Formula	Space group	observed	Theory	Remark	Result
LaBiS3	P3m1	-	PET-OMat-S (machine-learned potential)	-	elastic modulus C$_{44}$ 23.14 GPa
dhcp Al	-	Al (856-layer polytype, Fm-3m): Debye temperature = 420 K (calorimetric, from temperature where cv = 2.856R); Al (Fm-3m): Poisson's ratio = 0.33 (cast); Al (fcc, Fm-3m): transverse speed of sound = 3100 m/s (293 K); Al (phase not stated): longitudinal speed of sound = 6.42 km/s (rolled, isotropic)	SevenNet-0 (machine-learned potential)	-	elastic modulus C$_{44}$ 21.96 GPa; Hill-averaged Poisson ratio 0.369; longitudinal sound speed in the polycrystalline material 6.335 km/s; polycrystalline transverse sound velocity 2.885 km/s; elastic Debye temperature θ$_D$ 380.6 K
wurtzite ZnTe	-	ZnTe (F-43m): Poisson's ratio = 0.3 (isotropic average of measured elastic constants), longitudinal speed of sound = 3.8 km/s (298 K); ZnTe (sphalerite, F-43m): Debye temperature = 226 K (0 K)	MACE-MPA-0 (machine-learned potential)	-	elastic modulus C$_{44}$ 17.79 GPa; Hill-averaged Poisson ratio 0.306; longitudinal sound speed in the polycrystalline material 3.729 km/s; polycrystalline transverse sound velocity 1.970 km/s; elastic Debye temperature θ$_D$ 211.2 K
BAlAsBi	P3m1	-	PBE	doubtful	elastic modulus C$_{44}$ 33.08 GPa; Hill-averaged Poisson ratio 0.229; longitudinal sound speed in the polycrystalline material 4.575 km/s; polycrystalline transverse sound velocity 2.713 km/s; elastic Debye temperature θ$_D$ 317.1 K